Computed values

1. orthorhombic CrPbO$_{4}$ (Cmmm), biaxially strained by +1% in the (001) plane: DFT (LDA) density of states within about 0.2 eV of the Fermi level 0.394 states/eV per atom, spin polarisation near the Fermi level 91.51 %, largest spin moment on one atom 1.854 μB
2. anatase-type SnO2 (I41/amd): DFT-PBEsol lowest optical phonon at the zone centre (negative if imaginary) 141.7 cm⁻¹
3. hexagonal SnGe (P6$_{3}$/mmc): revTPSS (remark: doubtful: it relaxed to a cell whose proportions differ from the given one's by over 8%) energy of formation 0.08 eV per atom
4. monoclinic InAl$_{5}$N$_{6}$ (Cm): DFT-PBE density 4.038 g/cm³, mean distance to the nearest neighbour 1.917 Å, lattice constant a 16.70 Å, lattice constant b 3.188 Å, lattice constant c 5.156 Å, β of the conventional cell 90.24 °
5. tetragonal ZrWN$_{2}$ (P4/mmm): MACE-MPA-0 (machine-learned potential) volume 11.3 Å³ per atom
6. tetragonal Co$_{2}$Ni$_{3}$Cu$_{3}$ (P4mm), (110) plane strained biaxially by +2%, remaining dimensions unchanged: DFT-PBEsol computed band gap 0.00 eV
7. trigonal InBP$_{2}$ (P$\bar{3}$m1): PET-OMat-S (machine-learned potential) volume 18.0 Å³ per atom
8. rhombohedral Ti$_{2}$Si$_{3}$C$_{3}$Sn$_{2}$ (R3m): DFT (LDA) volume 14.9 Å³ per atom
9. AlB2-type TiB$_{2}$ (P6/mmm), biaxially strained by -3% in the (11$\bar{2}$0) plane: SevenNet-0 (machine-learned potential) lowest optical phonon at the zone centre (negative if imaginary) 371.2 cm⁻¹
10. monoclinic Ge$_{2}$SiN$_{4}$ (Cc): DFT-r2SCAN (remark: doubtful) hole mass (harmonic mean over directions) 1.317 m_e
11. Ba2HfPbO6 (P4/mmm), -1.2% uniaxial strain along [001]: DFT-r2SCAN lattice constant a 4.243 Å, lattice constant c 8.343 Å, density 8.360 g/cm³, mean distance to the nearest neighbour 2.265 Å, shortest distance from O to its first shell of neighbours 2.037 Å, longest distance from O to its first shell of neighbours 2.135 Å
12. tetragonal CaPbTi$_{2}$O$_{6}$ (P4/mmm): DFT-HSE06 computed band gap 2.69 eV
13. rhombohedral Sc$_{3}$AlN$_{4}$ (R$\bar{3}$m), under uniaxial strain of +2% in the [11$\bar{2}$0] direction: DFT-PBEsol volume 10.6 Å³ per atom
14. monoclinic MnTaO$_{2}$S$_{2}$ (Pm), pressure: 8 GPa: DFT-r2SCAN net moment 0.67 μB per atom
15. Cd2AsCl (P3m1), -1.2% biaxial strain in the (0001) plane: DFT-PBE lowest optical phonon at the zone centre (negative if imaginary) 31.88 cm⁻¹
16. monoclinic RbMn$_{3}$As$_{5}$O$_{19}$ (Cm): PBE+U lattice constant a 9.230 Å, lattice constant b 14.52 Å, lattice constant c 6.368 Å, β of the conventional cell 100.6 °
17. hexagonal LaOs$_{3}$Si$_{2}$ (P6/mmm), under uniaxial strain of -1% in the [11$\bar{2}$0] direction: DFT-PBEsol volume 16.6 Å³ per atom
18. cubic Al$_{2}$PAs (F$\bar{4}$3m): revPBE hole mass (harmonic mean over directions) 0.294 m_e
19. wurtzite InN, under uniaxial strain of -1% in the [0001] direction: DFT (LDA) (remark: doubtful: the gap is so narrow that the bands may be crossed or inverted) computed smallest direct gap 0.018 eV [expt.: unstrained InN (P63mc): band gap 0.7 eV (300 K, direct)]
20. rhombohedral NiAl (R$\bar{3}$m): DFT-PBE energy of formation -0.42 eV per atom [expt.: NiAl (B2, Pm-3m): formation enthalpy -120 kJ/mol]
21. rhombohedral In$_{4}$GaP$_{3}$As$_{2}$ (R3m), biaxially strained by -2.4% in the (0001) plane: GFN1-xTB (tight binding) volume 25.2 Å³ per atom
22. orthorhombic Cr$_{2}$SeTe (Amm2): DFT (LDA) (remark: doubtful: it includes the strain energy of another functional's geometry) energy of formation -0.05 eV per atom
23. trigonal ScInN$_{2}$ (P3m1), biaxially strained by -1% in the (0001) plane: DFT-PBEsol static permittivity 12.7
24. tetragonal HgBr (I4/mmm): HSE06@PBE computed band gap 2.71 eV
25. CdI2-type MgBr$_{2}$ (P$\bar{3}$m1): PBE+D3(BJ) volume 26.4 Å³ per atom
26. monoclinic In$_{2}$GaAlSe$_{6}$ (Cm): DFT-PBEsol energy of formation -0.55 eV per atom
27. monoclinic HfSiO$_{4}$ (P2$_{1}$): DFT-PBEsol volume 9.8 Å³ per atom [expt.: HfSiO4 (I41/amd): volume 10.73 Å³/atom (diffraction)]
28. TiBr$_{3}$, isolated sheet, uniaxial Δa/a$_{0}$ = -1.5%, with a the shortest lattice vector: PET-OMat-S (machine-learned potential) energy relative to the unstrained cell 0.551 meV/atom, uniaxial stress, positive in tension -0.277 N/m
29. Sr2HfZrO6 (Pmm2): DFT-PBEsol density 6.418 g/cm³, mean distance to the nearest neighbour 2.160 Å, lattice constant a 4.104 Å, lattice constant b 8.212 Å, lattice constant c 4.153 Å, mean distance from the Zr site to its 6 nearest neighbours 2.069 Å
30. hexagonal Y$_{2}$GaAs$_{3}$ (P$\bar{6}$m2): DFT-PBEsol (remark: doubtful) density of states within about 0.2 eV of the Fermi level 0.296 states/eV per atom
31. tetragonal LaNi$_{2}$ZnSi (I4mm): DFT-PBE volume 17.1 Å³ per atom
32. trigonal PdTl$_{2}$Si$_{2}$ (P$\bar{3}$m1): DFT-PBE density of states within about 0.2 eV of the Fermi level 0.341 states/eV per atom